Calculated properties

ordered In$_{0.75}$Al$_{0.25}$N (No. 8), ε$_{biax}$ = +1.5% in the (001) plane, all other strains zero by r²SCAN → mean distance to the closest neighbouring atom 2.040 Å, shortest center-to-vertex distance in the N coordination polyhedron 1.929 Å, largest N–ligand distance in the first coordination shell 2.243 Å
paraelectric lithium metaniobate (No. 167) by revPBE → average volume per atom 11.2 Å^3/atom [measured: volume = 10.29 Å³/atom (diffraction)]